Calculations on Ta2V3CN4 in P3m1 with AM05 yield an average DOS within approximately ±0.2 eV of the Fermi level of 0.420 states/eV per atom.

Calculations on La2AuGe in Fm-3m with HSE06 yield a stiffness matrix element C44 of 17.35 GPa, a ν_VRH of 0.366, an isotropic aggregate VP of 3.281 km/s, a transverse sound velocity vt of the polycrystalline aggregate of 1.508 km/s and a Debye temperature ΘD from the average sound velocity of 168.5 K.

With PBEsol, we obtain for Cd2In2O5 in R3m a stiffness matrix element C44 of 22.60 GPa, a ν_VRH of 0.405, an isotropic aggregate VP of 4.974 km/s, a transverse sound velocity vt of the polycrystalline aggregate of 1.987 km/s and a Debye temperature ΘD from the average sound velocity of 274.1 K.

With r2SCAN, we obtain for PtN2 in Pa-3 (+1.6% biaxial strain in the (001) plane) a static εr of 21.6.

Calculations on BaRuIrAs2 in I-4m2 with r2SCAN+SOC yield a computed E_gap of 0.00 eV.

Calculations on KRuF6 in P312 with PBEsol (remark: without LO-TO splitting) yield a highest-frequency Γ mode without LO–TO splitting of 643 cm⁻¹.

Calculations on SrMgPdZn in R3m with MACE-MPA-0 (machine-learned potential) yield an enthalpy of formation of -0.45 eV atom⁻¹.

With PBEsol, we obtain for TiZr2N in Immm (in the HfZr2N lattice) (remark: without LO-TO splitting) a highest-frequency Γ mode without LO–TO splitting of 565 cm⁻¹.

Calculations on scandium aluminate in Pm-3m with SevenNet-l3i5 (machine-learned potential) yield an average volume per atom of 9.7 Å3/atom. When ScAlO3 (Pnma) is measured, the volume is 9.30 Å³/atom (283 K, diffraction).

Calculations on VCu3 in Pm-3m with HSE12 yield a magnetization M of 0.98 Bohr magnetons per atom.

Calculations on Hf4AgSnN2 in P-6m2 with r2SCAN yield an average volume per atom of 16.3 Å3/atom.

Calculations on indium vanadate-III with PBEsol0 yield a computed E_gap of 5.36 eV.

Calculations on ordered Sn0.25Si0.75 in P-6m2 (in the GeSi3 lattice) with r2SCAN+SOC yield an average DOS within approximately ±0.2 eV of the Fermi level of 0.110 states/eV per atom.

Calculations on BiTeF in P3m1 (+0.8% [11-20] uniaxial strain) with HSE06+D3 yield a computed E_gap of 1.67 eV.

Calculations on ZrMo2O8 in C2/c (+1% uniaxial strain along [100]) with r2SCAN yield a computed direct gap Eg,dir of 3.396 eV.

With r2SCAN, we obtain for CuPd2Sn in Fm-3m (on the lattice of HfPd2Sn) a softest optical mode frequency at q = 0 (negative if unstable) of 64.93 cm⁻¹.

Calculations on LiPtIn2 in Fm-3m with WC (remark: without LO-TO splitting) yield a highest-frequency Γ mode without LO–TO splitting of 309 cm⁻¹.

Calculations on TiNbAl2 in Fm-3m (in the TiNbRu2 lattice) with LDA (remark: doubtful) yield an average DOS within approximately ±0.2 eV of the Fermi level of 0.874 states/eV per atom.

With r2SCAN, we obtain for HfO2 in Pca21 (-3% biaxial strain in the (001) plane) (remark: without LO-TO splitting) a highest-frequency Γ mode without LO–TO splitting of 787 cm⁻¹. In the lab, unstrained HfO2 (monoclinic, P21/c) shows a highest zone-centre phonon of 774 cm⁻¹ (highest Raman-active mode, Raman spectroscopy).

With r2SCAN, we obtain for FeB-type titanium monoboride a D_calc of 4.599 g cm⁻³, a mean distance to the closest neighbouring atom of 2.080 Å, an a of 6.104 Å, a b of 3.047 Å, a unit-cell edge length c of 4.556 Å and a ⟨dNN⟩ (Ti site, 7-fold coordination) of 2.383 Å. Experimentally, it has a density of 4.57 g/cm³ and a = 6.12, b = 3.06, c = 4.56 Å (diffraction, on the paper's own axes).

Calculations on Hf2SSeTe2 in Pm with BEEF-vdW yield an average volume per atom of 29.4 Å3/atom.

With rVV10, we obtain for P2S in C2/m an average volume per atom of 22.5 Å3/atom.

Calculations on CaLaRu2Sn2 in P4mm (+3% biaxial strain in the (001) plane) with HSE06 yield a computed E_gap of 0.00 eV.

Calculations on Ga4Al2P3As3 in P-4m2 with DD-RSH-CAM yield a computed E_gap of 1.92 eV.